Computed values

formula & space group & system & experimental value & theory & remark & result \\
\hline
MgLa$_{2}$Sn$_{8}$ & Cmmm & - & - & PBEsol & - & a 6.671 Å; b-axis length 6.682 Å; length of lattice vector c 13.18 Å \\
In$_{2}$Ga$_{3}$N$_{5}$ & I$\bar{4}$m2 & P substituting for N (site 2 of 3), on 1 of 25 sublattice sites & In2Ga3N5 (alloy, P63mc): band gap = 2.05 eV (film, optical transmission) & HSE06 & - & computed widest band gap in the vicinity of the Fermi level 1.380 eV; computed HOMO-LUMO energy gap ΔE$_{HL}$ 1.380 eV \\
PdAuAg & C2 & - & - & r2SCAN & - & formation energy -0.12 eV per atom \\
Hg$_{3}$STe$_{2}$(100) surface & Cmc2$_{1}$ & thickness t = 13.4 Å & - & LDA & - & ionization energy 5.31 eV \\
Sr$_{2}$MgRhO$_{6}$ & I4/m & neutral vacant O site (4-fold site), 30-atom cell, chemical potentials of the pure elements & - & vdW-DF2 & not the ground state; doubtful: it includes the strain energy of another functional's geometry & ΔE$_{f}$ 1.68 eV \\
Sc$_{6}$ReO$_{12}$ & R$\bar{3}$ & neutral interstitial He atom, calculated in a cell of 38 atoms & - & r2SCAN & - & total magnetic moment per cell 2 μB; maximum atom-resolved spin moment 0.531 μB \\
CaLaPd$_{2}$As$_{2}$ & P$\bar{3}$m1 & neutral vacant Pd site, 24-atom cell, chemical potentials of the pure elements & - & r2SCAN & - & ΔE$_{f}$ 1.07 eV \\
V$_{4}$Cr$_{5}$ & I4/mmm & - & - & PBEsol & - & mean atomic volume 11.8 Å³/atom \\
L12 TaCo$_{3}$ & Pm$\bar{3}$m & Re substituting for Ta, on 1 of 8 sublattice sites & - & SCAN & - & density of electronic states g(E) within roughly 0.4 eV on either side of the Fermi level 0.745 states/eV per atom \\
LaAg$_{3}$Sb$_{2}$(10$\bar{1}$0) surface & P$\bar{3}$m1 & thickness t = 12.0 Å & - & PET-OMat-S (machine-learned potential) & - & surface energy σ 0.65 J m-2 \\
CsRbNbCl$_{4}$Br$_{2}$ & I$\bar{4}$m2 & - & - & r2SCAN & - & formation energy -1.82 eV per atom \\
Ta$_{2}$NbAsP$_{2}$(010) surface & Amm2 & thickness t = 10.0 Å & - & vdW-DF2 & - & density of electronic states g(E) within roughly 0.2 eV on either side of the Fermi level 0.357 states/eV per atom \\
InAl3AsSb3 & Pm & neutral As-on-Sb antisite (next to 4 Al), 32-atom cell, from the pure elements & - & optB88-vdW & doubtful: it includes the strain energy of another functional's geometry & ΔE$_{f}$ -0.46 eV \\
CrV$_{2}$MoN$_{4}$(11$\bar{2}$0) surface & P3m1 & thickness t = 6.8 Å & - & r2SCAN & - & work function φ 4.00 eV \\
Ba$_{2}$Ag$_{3}$Al$_{4}$Sn & P$\bar{4}$m2 & neutral vacant Ba site, calculated in a cell of 30 atoms & - & r2SCAN & - & density of electronic states g(E) within roughly 0.4 eV on either side of the Fermi level 0.511 states/eV per atom \\
Ba$_{3}$Pd$_{7}$In$_{2}$ & C2/m & - & - & r2SCAN & - & formation energy -0.64 eV per atom \\